Computed values

RPBE gives RbLiTi4O8 in F-43m (remark: doubtful: it includes the strain energy of another functional's geometry) a formation energy from the elements of -2.53 eV per atom. PBE predicts that delafossite CuScO2 in R-3m has a V/N of 13.0 Å³ per atom. In the lab, CuScO2 (R-3m) shows a volume of 12.75 Å³/atom (diffraction).